r2SCAN predicts that trigonal B5GaHfMgSc (P-3m1) has a density ρ of 6.07 g cm⁻³, an energy relative to competing phases of 20 meV per atom, a cohesive energy (E_coh) of 5.80 eV per atom and an electronic density of states at the Fermi level N(EF) of 0.16 per eV per atom. In experiments on AsGa (F-43m), the band gap is 1.43 eV (zincblende). HSE06 predicts that zinc-blende AsGa has a calculated band gap Eg of 1.36 eV. r2SCANh predicts that orthorhombic MoO32Sn11Ti4 (Fmmm) (remark: the magnetic order is undecided) has a maximum local magnetic moment of 1.06 μB and a magnetization of 0.04 T. HSE06 gives La2MgTiO6 (P21/c) a net magnetization of 0.00 Bohr magnetons per atom. r2SCAN+rVV10 gives Nb2Se (P4/nmm) a calculated band gap Eg of 0.00 eV. HSE06 predicts that monoclinic Hf31NiO64 (Cm) has a calculated SOC-corrected band gap of 2.65 eV. r2SCAN+U predicts that the monoclinic Mg10Ni3O16 (010) surface (C2/m) (NM calculation) has a surface formation energy of 1.30 J m⁻². r2SCAN+rVV10 gives triclinic As6Li18O25 (P1) a V/N of 10.2 Å³ per atom. r2SCAN predicts that tetragonal BaGeLi2S4 (I-42m) has a V/N of 22.6 Å³ per atom. HSE06 gives monoclinic Ga3Mg3N5 (P2/m) a calculated SOC-corrected band gap of 2.36 eV and an energy relative to competing phases of 38 meV per atom. r2SCAN predicts that the tetragonal C4Hf4NTa (001) surface (I4/m) has a work function Φ of 3.17 eV. HSE06 gives rhombohedral H3INa2O6 (R3) a calculated band gap Eg of 4.66 eV. r2SCAN gives Hf3Pt3In2Sb (Imm2) a V/N of 21.4 Å³ per atom. In the lab, NaScTe2 (R-3m) shows a band gap of 1.2 eV (powder, optical absorption). HSE06 gives NaScTe2 (R-3m) a calculated band gap Eg of 1.46 eV. r2SCAN+rVV10 predicts that monoclinic K2S3SbSe2V (Pm) has a V/N of 28.8 Å³ per atom. r2SCAN gives the (311) surface of fluorite-type MgF2 (Fm-3m) a VBM depth below vacuum of 9.08 eV. r2SCAN, harmonic predicts that Ca8Au3Si12 (Amm2) has a r2SCAN frequency of the lowest optical mode at Γ (negative values denote imaginary frequencies) of 67 1/cm, a highest zone-centre mode frequency from r²SCAN, neglecting LO–TO splitting of 480 1/cm, a softest cell-doubling zone-boundary phonon in r2SCAN (imaginary frequencies given as negative) of 49 1/cm, a phonon ω_min (r2SCAN, negative if imaginary, else 0) of 0 1/cm, a maximum phonon frequency (r2SCAN) of 487 1/cm and an average phonon frequency (r2SCAN) of 211 1/cm. r2SCAN predicts that the rhombohedral La2SnTe (10-17) surface (R-3m) has a surface formation energy of 0.68 J m⁻². r2SCAN predicts that the trigonal CuHoO4Zn2 (11-21) surface (P-3m1) has a surface formation energy of 1.13 J m⁻². r2SCAN gives trigonal HgLaP2Sn2 (P-3m1) a net magnetization of 0.00 Bohr magnetons per atom. r2SCAN predicts that the trigonal Bi2PdRh (10-11) surface (P-3m1) (slab: large) has a hydrogen adsorption energy calculated with the r²SCAN functional of -0.09 eV. r2SCAN predicts that hexagonal CLi2Si3Ti3 (P63/mcm) has a density ρ of 3.55 g cm⁻³, an energy relative to competing phases of 106 meV per atom, a cohesive energy (E_coh) of 4.87 eV per atom and an electronic density of states at the Fermi level N(EF) of 0.28 per eV per atom. HSE06 predicts that orthorhombic Ag2Ba2NaO10Sm3 (Amm2) (remark: 4f levels left out) has a calculated Eg (direct) of 2.24 eV and a calculated SOC-corrected band gap of 2.24 eV. r2SCAN gives orthorhombic Li2SeSiTe2 (Cmc21) a net magnetization of 0.00 Bohr magnetons per atom. r2SCAN+rVV10 gives Ca9CdSiAs10 (P-6) a V/N of 28.0 Å³ per atom. HSEsol predicts that triclinic Ba24GaIn16P31 (P1) has a calculated SOC-corrected band gap of 0.53 eV, a density ρ of 4.83 g cm⁻³ and an energy relative to competing phases of 30 meV per atom. r2SCAN gives the (331) surface of Li2AuAl (F-43m) a surface formation energy of 0.93 J m⁻². r2SCAN+rVV10 gives hexagonal Be3MgSe3Te (P63mc) a calculated Eg (direct) of 3.39 eV. r2SCAN predicts that tetragonal Ni8Si (I4/mmm) has a V/N of 10.5 Å³ per atom. r2SCAN predicts that monoclinic O20SiSr19 (P21) has a B0 of 82 GPa. r2SCAN+rVV10 gives Ba7Cu2Bi (P3m1) a maximum local magnetic moment of 0.09 μB, a magnetization of 0.02 T and a magnitude of the spin polarization at the Fermi level of 63 %. r2SCAN predicts that the neutral O vacancy in triclinic InO10Sr2TlV2 (P-1) has a vacancy-induced change in total magnetic moment of 0.00 μB.